Benchmark for KLu(C2O4)2·4H2O (I41/a)

Volume
- calculated, r2SCAN+rVV10: 10.56 Å³/atom
- experiment: 11.01 Å³/atom (293 K, diffraction)